r2SCAN+rVV10 predicts that NiPt3Ge4 (Pm) has a density of states N(E) averaged over approximately EF ± 0.2 eV of 0.287 states/eV per atom. HSE06 hybrid DFT predicts that Cu2In3Sn (Cmmm) has a density of states N(E) averaged over approximately EF ± 0.2 eV of 0.371 states/eV per atom. r2SCAN-L predicts that PtCo2FeN (P4/mmm) has a density of states N(E) averaged over approximately EF ± 0.2 eV of 0.624 states/eV per atom, a spin polarization ratio near the Fermi energy of -61.26 % and a largest atomic spin magnetic moment of 2.730 Bohr magnetons. BLYP predicts that Zn4Sc3 (I4/mmm) has a density of states N(E) averaged over approximately EF ± 0.2 eV of 0.896 states/eV per atom. Measurements on unstrained MnO2 (P42/mnm) find an ordered moment of 2.34 μB (for Mn). DFT (PBEsol) gives MnO2 (Pnnm) (+0.5% biaxial strain in the (001) plane) a density of states N(E) averaged over approximately EF ± 0.2 eV of 0.250 states/eV per atom, a largest atomic spin magnetic moment of 2.425 Bohr magnetons, an E(ε) − E(0) of 0.520 meV/atom and a mean biaxial stress (tension positive) of 2.185 GPa. DFT (PBEsol) gives Pd2Mo (Cmcm) a density of states N(E) averaged over approximately EF ± 0.2 eV of 0.545 states/eV per atom. r2SCAN meta-GGA predicts that ordered Sn0.5Si2.5C (Pmm2) (+1.8% shear strain between [010] and [100]) has a density of states N(E) averaged over approximately EF ± 0.2 eV of 0.245 states/eV per atom, an E(ε) − E(0) of 1.290 meV/atom and a σ_shear of 1.531 GPa. r2SCAN meta-GGA predicts that Sn2Hg2Sr3 (Immm) (on the lattice of Sr3Zn2Sn2) has a density of states N(E) averaged over approximately EF ± 0.2 eV of 0.426 states/eV per atom. optB88-vdW gives 2H-niobium(IV) selenide a density of states N(E) averaged over approximately EF ± 0.2 eV of 0.993 states/eV per atom. r2SCAN meta-GGA predicts that Cu5In4 (I4/mmm) has a density of states N(E) averaged over approximately EF ± 0.2 eV of 0.335 states/eV per atom. optPBE-vdW predicts that Al5NiWTa (Pmm2) has a density of states N(E) averaged over approximately EF ± 0.2 eV of 0.489 states/eV per atom. LDA (VWN) predicts that Cu5Rh (P4/mmm) has a density of states N(E) averaged over approximately EF ± 0.2 eV of 0.683 states/eV per atom. TM predicts that In2Au5Cu (Pmm2) (remark: doubtful: the k-mesh, or the interpolation on it, may be too coarse) has a density of states N(E) averaged over approximately EF ± 0.2 eV of 0.327 states/eV per atom. r2SCAN meta-GGA predicts that SnAgGe2Te4 (P2/m) has a density of states N(E) averaged over approximately EF ± 0.2 eV of 0.422 states/eV per atom. DFT-LDA predicts that Zn4PtSr (P-6m2) has a density of states N(E) averaged over approximately EF ± 0.2 eV of 0.517 states/eV per atom. DFT (PBEsol) gives PdAu (R-3m) (-1.5% biaxial strain in the (11-20) plane) a density of states N(E) averaged over approximately EF ± 0.2 eV of 0.733 states/eV per atom, an average vF of 4.700 10⁵ m/s, an E(ε) − E(0) of 5.417 meV/atom and a mean biaxial stress (tension positive) of -3.725 GPa.